DFT results

Q: What does G0W0 with the Bethe-Salpeter equation (from r2SCAN) give for Mg2BeSi3N6 [Pna21] (remark: estimated for the indirect exciton, with the direct one at 6.80 eV)?
A: The calculated G0W0+BSE optical gap is 6.33 eV.

Q: What does G0W0 with the Bethe-Salpeter equation (from r2SCAN) give for Ba2PdO3 [Immm] (remark: estimated for the indirect exciton, with the direct one at 1.79 eV)?
A: The calculated G0W0+BSE optical gap is 1.30 eV.

Q: What does G0W0 with the Wannier-Mott model (from r2SCAN) give for rutile GeO2 [P42/mnm] (remark: with the binding by the Wannier-Mott model)?
A: The calculated G0W0+BSE optical gap is 4.21 eV and the energy of the lowest-lying direct excitonic state at the G₀W₀+BSE level is 4.21 eV.
Measurements on it find a band gap of 4.68 eV (rutile, 10 K, optical absorption).

Task: estimate the G0W0 with the Bethe-Salpeter equation (from r2SCAN) result for magnesium metaborate [I-4] (remark: estimated for the indirect exciton, with the direct one at 9.84 eV).
Answer: calculated G0W0+BSE optical gap 9.54 eV

Task: estimate the G0W0 with the Bethe-Salpeter equation (from r2SCAN) result for Al4Be5KB11O28 [P2].
Answer: calculated G0W0+BSE optical gap 9.44 eV, energy of the lowest-lying direct excitonic state at the G₀W₀+BSE level 9.46 eV and calculated Eb of the optical-gap exciton 0.81 eV

Q: What does G0W0 with the Bethe-Salpeter equation (from r2SCAN) give for MgAlPO4F2 [Pna2_1]?
A: The calculated G0W0+BSE optical gap is 9.08 eV, the energy of the lowest-lying direct excitonic state at the G₀W₀+BSE level is 9.08 eV and the calculated Eb of the optical-gap exciton is 1.02 eV.

Task: estimate the G0W0 with the Bethe-Salpeter equation (from r2SCAN) result for zircon-type yttrium orthovanadate.
Answer: calculated G0W0+BSE optical gap 4.20 eV, energy of the lowest-lying direct excitonic state at the G₀W₀+BSE level 4.20 eV and calculated Eb of the optical-gap exciton 1.00 eV
In experiments on it, the band gap is 3.8 eV.

Task: estimate the G0W0 with the Bethe-Salpeter equation (from r2SCAN) result for rhombohedral LAO [R-3c] (remark: estimated for the indirect exciton, with the direct one at 6.06 eV).
Answer: calculated G0W0+BSE optical gap 5.97 eV
As measured, it has a band gap of 5.6 eV (perovskite).